Computed values

Task: estimate the SevenNet-0 (machine-learned potential) result for SrAgMnAs2 in I-4m2.
Answer: average volume per atom 22.8 Å3/atom

Task: estimate the r2SCAN meta-GGA result for the Ac-Zn-Sn compound Ac2ZnSn in Fm-3m, cubic.
Answer: density of states within about 0.2 eV of the Fermi energy 0.777 states/eV per atom and average band velocity magnitude at E_F 4.053 10⁵ m/s

Q: What does DFT (PBE) give for Ru2Co2NiSi10 (ruthenium cobalt nickel silicide) in R3m, rhombohedral (ε_[0001] = -0.75%, uniaxial)?
A: The mean transverse strain ε_trans is 0.233 %.

Q: What does DFT (PBE) give for Y3NiAlS7 in P63 (spins alternating (0001) planes)?
A: The mass per unit volume is 3.924 g/cm³ and the average distance from each atom to its closest neighbor is 2.432 Å.

Task: estimate the DFT (PBEsol) result for Cs2PbSnI6 (cesium lead tin iodide) in P4/mmm, tetragonal.
Answer: hole conductivity effective mass (directional harmonic mean) 0.088 m_0

Task: estimate the DFT (PBE) result for InScAl2N4 in Pm (on the lattice of InGaAl2N4).
Answer: average distance from each atom to its closest neighbor 1.923 Å and mean distance between the scandium site and the 4 closest atoms 2.059 Å

Task: estimate the PBE+U result for Na2NiInF7 (sodium nickel indium fluoride) in Imma, orthorhombic.
Answer: enthalpy of formation -2.80 eV/atom

Measurements on unstrained Cu2ZnSnSe4 (I-42m) find a volume of 22.93 Å³/atom (diffraction).
Task: estimate the PBE+D3 result for Cu2ZnSnSe4 (copper zinc tin selenide) in I-42m, tetragonal ((100) plane strained biaxially by -0.75%).
Answer: average volume per atom 23.2 Å3/atom

Q: What does HSE06@PBE give for AsLa2N in P3m1, trigonal?
A: The calculated min. direct gap is 2.005 eV.

Task: estimate the DFT (PBE) result for AlBN2 in P3m1, trigonal (remark: doubtful: it includes the strain energy of another functional's geometry).
Answer: relative energy vs. the C2 polymorph 129.9 meV/atom

Task: estimate the revPBE+D3 result for MgCd2SeTe2 in P3m1.
Answer: average volume per atom 32.0 Å3/atom

Measurements on MgZn3O4 (alloy, P63mc) find a band gap of 3.83 eV (film, optical absorption).
Q: What does DFT (PBEsol) give for MgZn3O4 in Amm2 (+0.75% uniaxial strain along [001])?
A: The calculated min. direct gap is 1.155 eV.

Q: What does PET-OMat-S (machine-learned potential) give for HfVO4 in Cmmm (-1% uniaxial strain along [001])?
A: The average volume per atom is 11.5 Å3/atom.

Q: What does DFT (PBE) give for In4Ga3ScN8 in Pm (on the lattice of In4Ga3AlN8)?
A: The calculated min. direct gap is 0.584 eV.

Task: estimate the r2SCAN meta-GGA result for C2Ge5Pb in P3m1, trigonal.
Answer: density of states within about 0.2 eV of the Fermi energy 0.331 states/eV per atom

Task: estimate the vdW-DF-C09 result for anticotunnite Cs2S (remark: doubtful).
Answer: hole conductivity effective mass (directional harmonic mean) 1.737 m_0